Calculated properties

| Crystal | Space group | experiment | Method | Volume [Å³/atom] |
|---|---|---|---|---|
| Al<sub>6</sub>AgNiPt<sub>2</sub> | P3m1 | - | PET-OMat-S (machine-learned potential) | 16.0 |
| MnGe (manganese monogermanide) | P6/mmm | - | SevenNet-l3i5 (machine-learned potential) | 14.5 |
| CrV<sub>3</sub> | P4/mmm | - | MACE-MPA-0 (machine-learned potential) | 12.8 |
| InCoRhSc | F-43m | - | r²SCAN | 15.5 |
| AlAuLa | Imm2 | - | GGA-PBEsol | 22.7 |
| MoTi<sub>3</sub>C<sub>3</sub>N | R3m | - | GGA-PBEsol | 9.8 |
| Cs2PbCl6 | P-3m1 | Cs2PbCl6 (Fm-3m): volume 31.39 Å³/atom (diffraction) | GGA-PBEsol | 31.2 |
| ordered Hg<sub>0.4</sub>Zn<sub>0.6</sub>Se<sub>0.4</sub>S<sub>0.4</sub>Te<sub>0.2</sub> | Pm | - | Stillinger-Weber (force field) | 24.8 |